First-principles data

Compound & Symmetry & System & experimental value & Method & Remark & Highest Γ-point phonon frequency [1/cm] \\
\hline
WC-type niobium mononitride & - & +4.5% shear strain between [11-20] and [1-100] & - & PBEsol & without LO-TO splitting & 546 \\
NbPt$_2$ & I4/mmm, no. 139 & - & - & GAM & without LO-TO splitting & 189 \\
caesium hexafluorobromate & R$\bar{3}$m, no. 166 & - & CsBrF6 (R-3): highest zone-centre phonon 562 cm⁻¹ (powder, Raman) & r2SCAN & without LO-TO splitting & 560 \\
PbSe2 & I4/mcm & +1.5% biaxial strain in the (001) plane & - & PBEsol & without LO-TO splitting & 256 \\
Y$_2$C$_3$N$_6$ & C2/m, no. 12 & -1.2% biaxial strain in the (001) plane & - & r2SCAN & without LO-TO splitting & 2114 \\
Zr$_2$RuCo$_3$ & R$\bar{3}$m, no. 166 & - & - & PBEsol & without LO-TO splitting & 308 \\
ordered Ga$_{0.75}$Al$_{0.25}$N & R3m, no. 160 & -0.8% uniaxial strain along [11-20] & - & r2SCAN & without LO-TO splitting & 788 \\
Mg$_2$ZnC$_3$N$_6$ & C2/m, no. 12 & at 16 GPa & - & PET-MAD-S 1.6 (machine-learned potential) & without LO-TO splitting & 2218 \\
K2MnCl4Br2 & I4/mmm & - & - & HSE06 & without LO-TO splitting & 358 \\
HgNi & Pm$\bar{3}$m, no. 221 & -0.75% biaxial strain in the (001) plane & - & vdW-DF2 & without LO-TO splitting & 130 \\
Ga$_9$NAs$_8$ & P31m, no. 157 & - & - & r2SCAN & without LO-TO splitting & 473 \\
PtAg3 & P63/mmc & - & - & EAM (force field) & without LO-TO splitting & 199 \\